First-principles data

When TiS2 [C2/m] is calculated with r2SCAN+rVV10 (remark: doubtful: it includes the strain energy of another functional's geometry), the formation energy is -1.58 eV per atom. When TiS2 (P-3m1) is measured, the formation enthalpy is -407 kJ/mol (powder, thermochemical tables of Kubaschewski et al.).
We ran optB88-vdW on Hf4Si2CN [P-3m1] and found that its density of states within about 0.2 eV of the Fermi level is 0.360 states/eV per atom.
We ran PBEsol on CuCo2GaTe4 [I-42m] (remark: not the ground state; doubtful) and found that its density of states within about 0.2 eV of the Fermi level is 0.854 states/eV per atom.
When ZrTaSn2S8 [P2/m] is calculated with SCAN+rVV10, the volume is 22.6 Å³ per atom.
We ran r2SCAN on AlNi4Nd2Si3 [P-4m2] and found that its formation energy is -0.77 eV per atom.
When CsCl-type LaIn [Pm-3m] is calculated with HSE06, the elastic constant C44 is 44.03 GPa, the Poisson's ratio (Hill average) is 0.286, the longitudinal speed of sound in a polycrystal is 3.534 km/s, the transverse speed of sound in a polycrystal is 1.933 km/s and the elastic Debye temperature is 204.7 K.
When Zr3TiS4Se4 [P3m1] (-0.5% [1-100] uniaxial strain) is calculated with rev-vdW-DF2, the energy relative to the unstrained cell is 0.238 meV/atom and the uniaxial stress, positive in tension is -0.575 GPa.
We ran r2SCAN on AlAu2 [C2/c] and found that its mean distance from the Au site to its 12 nearest neighbours is 2.929 Å.
When Ba2Si3O8 [P2_1] (+0.75% equibiaxial strain in (001)) is calculated with r2SCAN+D3(BJ)-ATM, the mean electron effective mass is 0.47 electron masses.
When AlCuPd2 [P4/mmm] is calculated with LDA, the volume is 13.0 Å³ per atom.
When Hf3PtCu2Zn3 [P-62m] is calculated with PBEsol, the density of states within about 0.2 eV of the Fermi level is 0.826 states/eV per atom.
We ran r2SCAN on MgPb4SeTe4 [I4/mmm] (in the Pb4CdSeTe4 lattice) and found that its onset of strong absorption (10 per μm) is 1.582 eV, its reflectance at 589 nm is 57.76 %, its refractive index at 589 nm is 5.731, its extinction coefficient at 589 nm is 2.994, its refractive index at 193 nm is 1.381 and its extinction coefficient at 193 nm is 1.406.
We ran mBEEF on RuCaBa2Se6 [I4/m] and found that its largest spin moment on one atom is 0.000 μB.
When ReSSe [Cm] is calculated with rev-vdW-DF2 (remark: without LO-TO splitting), the highest zone-center phonon frequency is 383 cm⁻¹.
We ran r2SCAN on Hg3Mg2BaO6 [C2/m] (remark: without LO-TO splitting) and found that its highest zone-center phonon frequency is 677 cm⁻¹.
When AuZnRbTe2 [Cmme] (+2.4% equibiaxial strain in (010)) is calculated with HSE06, the theoretical band gap is 1.96 eV.
When ZrHfO4 [Pm] is calculated with PBEsol, the volume is 11.1 Å³ per atom.
When BiInAg2I6 [R3] (in the K2InBiI6 lattice) is calculated with LC-ωPBE, the theoretical band gap is 7.16 eV.
We ran PBEsol on TiCo6Al5 [Cmmm] and found that its volume is 11.5 Å³ per atom.
When Al2Cu3Mn [P4/mmm] is calculated with PBEsol+DMFT (remark: not the ground state), the largest lasting moment of a d shell in the paramagnet is 3.430 μB and the largest instantaneous moment of a d shell is 3.585 μB.
When Ni2PdCo3Fe6 [P4/mmm] is calculated with SevenNet-0 (machine-learned potential), the elastic constant C44 is 74.53 GPa, the Poisson's ratio (Hill average) is 0.336, the longitudinal speed of sound in a polycrystal is 4.554 km/s, the transverse speed of sound in a polycrystal is 2.265 km/s and the elastic Debye temperature is 332.7 K.
When RuTiPb2O6 [P4/mmm] is calculated with PBEsol+DMFT, the largest lasting moment of a d shell in the paramagnet is 0.848 μB, the largest instantaneous moment of a d shell is 1.712 μB and the mass enhancement of the quasiparticles is 1.900.
When Ag9Zn2 [C2/m] is calculated with HSE06, the density of states within about 0.4 eV of the Fermi level is 0.232 states/eV per atom.
When Co4TiZr3Ge4 [Pm] (+1.6% [100] uniaxial strain) is calculated with PBEsol, the theoretical band gap is 0.00 eV.